LiCuGa2Se2S2 (C2), +2.4% biaxial strain in the (010) plane, other dimensions held
functional: DD-RSH-CAM
calculated smallest direct gap: 2.959 eV

TeSe2 (P41212)
functional: GLLB-SC
calculated smallest direct gap: 1.519 eV

ordered Sn0.125Ge0.625Si0.25 (I-4)
functional: DFT (PBEsol)
remark: doubtful: the gap is so narrow that the bands may be crossed or inverted
calculated smallest direct gap: 0.296 eV

Be3MgSeTe3 (R3m), -1.6% uniaxial strain along [0001]
functional: RS-DDH
calculated smallest direct gap: 2.687 eV

calcium magnesium selenide CaMg5Se6 (C2/m), +0.5% (100) biaxial strain
functional: hybrid DFT (HSE06)
calculated smallest direct gap: 3.296 eV

Ca2SrBaO2S2 (P3m1)
functional: hybrid DFT (HSE06)
calculated smallest direct gap: 4.336 eV

Sr2SiGeO6 (P21)
functional: DFT (PBEsol)
calculated smallest direct gap: 4.130 eV

TiGeO4 (P2/c), using the SnGeO4 cell parameters
functional: TASK
calculated smallest direct gap: 3.167 eV

rubidium calcium magnesium arsenide Rb2CaMgAs2 (P-4m2), using the K2CaMgAs2 cell parameters
functional: DFT (r2SCAN)
calculated smallest direct gap: 1.916 eV

indium aluminum phosphide In6AlP7 (R3m)
functional: B3LYP+SOC
calculated smallest direct gap: 1.794 eV

germanium(IV) oxide (C2/m)
functional: hybrid DFT (HSE06)
calculated smallest direct gap: 4.369 eV
experimental value: GeO2 (rutile, P42/mnm): band gap = 4.6 eV (single crystal, spectroscopic ellipsometry)

Al4PAs2Sb (I-42m), +3% [100] uniaxial strain
functional: hybrid DFT (HSE06)
calculated smallest direct gap: 1.717 eV
energy relative to the unstrained cell: 5.289 meV/atom
uniaxial stress, positive in tension: 2.500 GPa

potassium calcium cadmium antimonide K2CaCdSb2 (P-4m2)
functional: hybrid DFT (HSE06)
calculated smallest direct gap: 1.325 eV

Zn2Cd2S3Se (Pm), using the Mg2Zn2S3Se cell parameters
functional: HISS+SOC
calculated smallest direct gap: 2.995 eV

barium platinum oxide Ba3PtO4 (I4/mmm)
functional: RS-DDH
calculated smallest direct gap: 3.382 eV

Sc3In2YN6 (Amm2)
functional: DD-r²SCANH+SOC
calculated smallest direct gap: 1.693 eV

delafossite CuYO2 (R-3m)
functional: HSEsol
calculated smallest direct gap: 4.001 eV

NaPCO (R-3)
functional: HLE17
calculated smallest direct gap: 3.767 eV

ScZrTaO6 (P42nm), +2.4% biaxial strain in the (001) plane
functional: hybrid DFT (HSE06)
calculated smallest direct gap: 4.972 eV
energy relative to the unstrained cell: 15.29 meV/atom
mean in-plane stress, positive in tension: 8.129 GPa

Li6S2Se (I4/mmm), +1.5% biaxial strain in the (001) plane
functional: LDA+SOC
calculated smallest direct gap: 3.181 eV

strontium calcium titanium oxide SrCaTi2O6 (Imm2)
functional: HSE03+SOC
calculated smallest direct gap: 3.546 eV

Cd3BeS2Se2 (R3m), +1% (10-10) biaxial strain
functional: DFT (r2SCAN)
calculated smallest direct gap: 1.229 eV

lithium silver bismuth chloride LiAg2BiCl6 (R3)
functional: CAM-B3LYP
calculated smallest direct gap: 7.327 eV

magnesium aluminum selenide MgAl2Se4 (I-42m), -1.5% (001) biaxial strain
functional: GW (G0W0 from r²SCAN)
calculated smallest direct gap: 3.921 eV